Simulation summary

Within HSE06, BaCa5O6 in C2/m (+3% biaxial strain in the (001) plane) is found to have a distance from Ca to its farthest first-shell neighbor of 2.571 Å and a lattice strain Δd/d0 of the (001) planes of -1.804 %.

Within PBEsol, InPo₂Sc in P-3m1 is found to have a lowest q = 0 optical phonon frequency ν_opt (minus sign if imaginary) of 53.64 1/cm.

Within LDA, Cu2GaMnSe4 in I-42m is found to have a net magnetization of 0.50 μB/atom.

Within PBEsol, Ce₂CoRuSi₂ in P-4m2 is found to have a near-EF spin polarization of 68.98 % and a maximum site-projected spin moment of 0.499 Bohr magnetons.

Within PBEsol, CdMgS₄SnZn in I-4 is found to have an electron effective mass m* of 0.51 m_0.

WSnS2Se2 in P-3m1 was studied in mBEEF, where its calculated band gap equals 0.00 eV.

Cd₂CuGaTe₄ in Pmn2₁ was studied in M11 (remark: doubtful), where its imaginary part of the refractive index at 589 nm equals 0.000.

Experiment gives Nb (Im-3m) a volume of 18.07 Å³/atom (diffraction). Nb in Cccm was studied in PBEsol, where its mean atomic volume equals 17.9 A^3/atom.

Al₅Co₂NiPt₂ in Amm2 was studied in PBEsol, where its electronic DOS in a window of about ±0.2 eV centered on the Fermi energy equals 0.504 states/eV per atom, its near-EF spin polarization equals 3.27 % and its maximum site-projected spin moment equals 0.363 Bohr magnetons.

Within PBEsol, ferberite (FeO₄W) is found to have a net magnetization of 0.67 μB/atom.

Fe₅Ga₇ in I4mm was studied in r2SCAN, where its enthalpy of formation equals 0.01 eV per atom.

Cu₂Fe in P2₁/m (using the FeIr₂ cell parameters) was studied in PBEsol, where its mean nearest-neighbour distance equals 2.618 Å and its average Cu-site bond length (12 nearest neighbors) equals 2.650 Å.

Within LDA, CrIr₂ in Cm (remark: doubtful: it includes the strain energy of another functional's geometry) is found to have an enthalpy of formation of -0.19 eV per atom.

Cd₂O₅U in C2/c was studied in HSE06, where its calculated Eg^dir equals 3.926 eV and its hole effective mass mh* harmonically averaged over directions equals 2.310 m_0.

Within HSE06, C₃Si₂Sn₃ in Fmm2 is found to have a calculated band gap of 0.00 eV.

O₆Pb₂SnTi in Fm-3m was studied in r2SCAN, where its ρ equals 8.713 g/cm^3, its mean nearest-neighbour distance equals 2.145 Å, its unit-cell parameter a equals 8.021 Å and its average Sn-site bond length (6 nearest neighbors) equals 2.050 Å.

Within r2SCAN, CuNiPd₂Sn₄ in C2/m ([001] axis strained uniaxially by -1.2%) is found to have an electronic DOS in a window of about ±0.2 eV centered on the Fermi energy of 0.444 states/eV per atom, a strain energy of 0.581 meV/atom and a tension-positive uniaxial stress of -0.811 GPa.

CaO₄Ti₂ in Cmcm (+4.5% [100]/[001] shear strain) was studied in GFN1-xTB (tight binding), where its electronic DOS in a window of about ±0.4 eV centered on the Fermi energy equals 0.822 states/eV per atom, its strain energy equals 2.314 meV/atom and its τ equals 2.818 GPa.

AlLa₂MnO₆ in P4/mmm was studied in PBEsol, where its electronic DOS in a window of about ±0.2 eV centered on the Fermi energy equals 0.354 states/eV per atom, its near-EF spin polarization equals -72.39 % and its maximum site-projected spin moment equals 2.328 Bohr magnetons.

AlGaIr₄Mn₂ in P4/mmm was studied in rVV10, where its net magnetization equals 1.01 μB/atom.

Within mTASK, KScS2 in P63/mmc is found to have a hole effective mass mh* harmonically averaged over directions of 0.681 m_0.

Within rVV10, BiCuFe in P4/nmm is found to have a speed of sound (longitudinal, polycrystalline) of 3.319 km/s, a transverse elastic wave velocity in the polycrystal of 1.747 km/s and a Debye temperature from elastic constants of 221.0 K.

Cs₂F₆Hf in Fm-3m was studied in SevenNet-0 (machine-learned potential), where its enthalpy of formation equals -3.44 eV per atom.

Within r2SCAN, F₅HfK₂NaO in I4mm is found to have an enthalpy of formation of -3.43 eV per atom.